intermetallic CsKZnSn (Amm2, #38), sodium incorporated on the potassium sublattice (Na_{K}), 1 in 8 / HSE12 / calculated widest gap in the density of states around EF 0.957 eV / calculated occupied-unoccupied gap 0.957 eV
RhTe6Cl3 (R-3c, #167) / DD-RSH-CAM / calculated widest gap in the density of states around EF 1.843 eV / calculated occupied-unoccupied gap 1.843 eV
YK3B2O6 (Pnnm, #58), aluminum incorporated on the boron sublattice (Al_{B}), 25% Al / DFT-LDA / calculated widest gap in the density of states around EF 2.369 eV / calculated occupied-unoccupied gap 2.369 eV
sodium indium sulfide (Na5InS4) (P21/m, #11), neutral sulfur self-interstitial (S_{i}), 40-atom cell / HSE06 hybrid DFT / calculated widest gap in the density of states around EF 2.771 eV / calculated occupied-unoccupied gap 2.771 eV
post-perovskite ZnNaF3 (Cmcm, #63), neutral sodium vacancy (V_{Na}), 30-atom cell / HSE06 hybrid DFT (remark: doubtful) / calculated widest gap in the density of states around EF 6.324 eV / net spin magnetization integrated over the cell 1 Bohr magnetons
Ga2B4As3Sb3 (P3m1, #156) / HSE06 hybrid DFT / calculated widest gap in the density of states around EF 0.881 eV / calculated occupied-unoccupied gap 0.881 eV
chalcopyrite CdSnP2 (I-42d), Te substituting for Cd, 1 in 8 / AM05 / calculated widest gap in the density of states around EF 0.222 eV / calculated occupied-unoccupied gap 0.222 eV [experimental value: undoped CdSnP2 (chalcopyrite, I-42d): band gap = 1.17 eV (298 K, direct)]
chalcopyrite AgAlSe2 (I-42d), Ta substituting for Ag, 1 in 10 / HSE06 hybrid DFT / calculated widest gap in the density of states around EF 1.583 eV / calculated occupied-unoccupied gap 0.155 eV / net spin magnetization integrated over the cell 4 Bohr magnetons / maximum atom-resolved spin moment 2.005 Bohr magnetons [experimental value: undoped AgAlSe2 (chalcopyrite, I-42d): band gap = 2.55 eV]
Hg2Cd4Se5Te (Cm, #8) / HSE06 hybrid DFT / calculated widest gap in the density of states around EF 0.703 eV / calculated occupied-unoccupied gap 0.703 eV
Al5Ga2P4As3 (R3m, #160), neutral aluminum vacancy (V_{Al}) (site 1 of 5), 42-atom cell / HSE06 hybrid DFT / calculated widest gap in the density of states around EF 0.986 eV / calculated occupied-unoccupied gap 0.071 eV / net spin magnetization integrated over the cell 3 Bohr magnetons / maximum atom-resolved spin moment 0.416 Bohr magnetons
barium strontium niobium oxide (Ba3SrNb2O9) (P-3m1, #164), rhenium incorporated on the niobium sublattice (Re_{Nb}), 16.7% Re / r2SCAN meta-GGA / calculated widest gap in the density of states around EF 2.142 eV
Pb5SnS5Te (P3m1), Bi substituting for Sn, 1 in 4 / HSE06 hybrid DFT / calculated widest gap in the density of states around EF 0.426 eV / calculated occupied-unoccupied gap 0.000 eV
MgHg3Te4 (Pmn21), neutral Te vacancy (site 1 of 3), 32-atom cell / GW (G₀W₀@r²SCAN) / calculated widest gap in the density of states around EF 1.200 eV / calculated occupied-unoccupied gap 1.200 eV
AlGa2PAs2 (P3m1, #156), neutral gallium vacancy (V_{Ga}) (site 1 of 4), 48-atom cell / M08-HX (remark: doubtful: the moment doesn't fit the electron count, so bands are partly filled on this k-mesh) / calculated widest gap in the density of states around EF 0.945 eV / calculated occupied-unoccupied gap 0.000 eV / net spin magnetization integrated over the cell 1.5 Bohr magnetons / maximum atom-resolved spin moment 0.352 Bohr magnetons
zircon (ZrSiO4), molybdenum incorporated on the zirconium sublattice (Mo_{Zr}), 1 in 6 / CAM-B3LYP (remark: doubtful) / calculated widest gap in the density of states around EF 2.483 eV [experimental value: undoped ZrSiO4 (I41/amd): band gap = 7.1 eV (estimate from synchrotron-excited luminescence spectra)]
Al2O3 (P63/mmc), neutral Al vacancy (5-fold site), 40-atom cell / GAM / calculated widest gap in the density of states around EF 3.990 eV / calculated occupied-unoccupied gap 0.000 eV [experimental value: undoped Al2O3 (phase not stated): band gap = 9.0 eV (approximate)]
BiSF (P63mc, #186) / r2SCAN meta-GGA / calculated widest gap in the density of states around EF 1.960 eV / calculated occupied-unoccupied gap 1.960 eV
GaBAs2 (P3m1, #156) / HSE06 hybrid DFT / calculated widest gap in the density of states around EF 0.878 eV / calculated occupied-unoccupied gap 0.878 eV
lanthanum bismuth oxide (La3BiO3) (C2/m, #12), yttrium incorporated on the lanthanum sublattice (Y_{La}) (site 1 of 3), 1 in 18 / HSE06 hybrid DFT / calculated widest gap in the density of states around EF 1.079 eV / calculated occupied-unoccupied gap 1.079 eV
chalcopyrite MgSiP2, rhenium incorporated on the silicon sublattice (Re_{Si}), 1 in 8 / HSE06 hybrid DFT / calculated widest gap in the density of states around EF 0.763 eV / calculated occupied-unoccupied gap 0.763 eV / net spin magnetization integrated over the cell 1 Bohr magnetons / maximum atom-resolved spin moment 0.681 Bohr magnetons [experimental value: undoped MgSiP2 (chalcopyrite, I-42d): band gap = 2.03 eV (298 K, pseudodirect, E perpendicular to c, photoconductivity)]
ZnV2O6 (Amm2), neutral He interstitial, 36-atom cell / r2SCAN meta-GGA / calculated widest gap in the density of states around EF 1.948 eV / calculated occupied-unoccupied gap 1.948 eV [experimental value: undoped ZnV2O6 (C2/m): band gap = 2.09 eV (powder, diffuse reflectance)]
rutile SnO2, arsenic incorporated on the oxygen sublattice (As_{O}), 6.25% As / r²SCAN+D3(BJ) / calculated widest gap in the density of states around EF 0.377 eV / calculated occupied-unoccupied gap 0.369 eV [experimental value: undoped SnO2 (rutile, P42/mnm): band gap = 3.5 eV]
ordered CsBr0.6I0.4 (C2/m, #12), neutral bromine vacancy (V_{Br}) (5-fold site), 30-atom cell / r2SCAN meta-GGA / calculated widest gap in the density of states around EF 3.780 eV / calculated occupied-unoccupied gap 0.306 eV
Cu2ZnSiS4 (Pc) / HSE06 hybrid DFT / calculated widest gap in the density of states around EF 3.048 eV / calculated occupied-unoccupied gap 3.048 eV [experimental value: Cu2ZnSiS4 (α): band gap = 3.0 eV (approximate value)]
SiO2 (P1) / OFR2 / calculated widest gap in the density of states around EF 5.776 eV / calculated occupied-unoccupied gap 5.776 eV [experimental value: SiO2 (phase not stated): band gap = 9.0 eV (300 K)]
cesium cadmium sulfide (Cs2CdS2) (Ibam, #72), copper incorporated on the cadmium sublattice (Cu_{Cd}), 1 in 6 / DFT (PBEsol) (remark: doubtful) / calculated widest gap in the density of states around EF 1.656 eV
In6AlP2As5 (Cm) / HSE06 hybrid DFT / calculated widest gap in the density of states around EF 0.814 eV / calculated occupied-unoccupied gap 0.814 eV
magnesium titanium tantalum oxide (MgTiTa2O8) (C2, #5), niobium incorporated on the titanium sublattice (Nb_{Ti}), 1 in 4 / HSE06 hybrid DFT / calculated widest gap in the density of states around EF 3.063 eV / calculated occupied-unoccupied gap 1.363 eV / net spin magnetization integrated over the cell 1 Bohr magnetons
ordered Sr0.75Ca0.25SnO3 (Pm, #6), neutral oxygen vacancy (V_{O}) (site 2 of 8), 40-atom cell / HSE06 hybrid DFT / calculated widest gap in the density of states around EF 1.840 eV / calculated occupied-unoccupied gap 1.840 eV
wurtzite-stannite CdCu2SiSe4, bismuth incorporated on the silicon sublattice (Bi_{Si}), 1 in 4 / r2SCAN meta-GGA / calculated widest gap in the density of states around EF 0.861 eV / calculated occupied-unoccupied gap 0.000 eV
ordered Sr0.5Ca0.5O (P4/mmm, #123), fluorine incorporated on the oxygen sublattice (F_{O}) (next to 2 Ca and 4 Sr), 1 in 16 / LMBJ (remark: doubtful: the moment doesn't fit the electron count, so bands are partly filled on this k-mesh) / calculated widest gap in the density of states around EF 4.846 eV / calculated occupied-unoccupied gap 0.000 eV
CoB2SnO6 (R-3, #148), antimony incorporated on the tin sublattice (Sb_{Sn}), 1 in 4 / HLE17 (remark: doubtful) / calculated widest gap in the density of states around EF 0.965 eV